Simulation summary

PBEsol+D3(BJ) run on AgC4NH3I (P-1) finished: theoretical widest gap near the Fermi level = 1.481 eV, theoretical gap between filled and empty levels = 1.481 eV; vs expt.: optical gap 2.92 eV (powder, diffuse reflectance)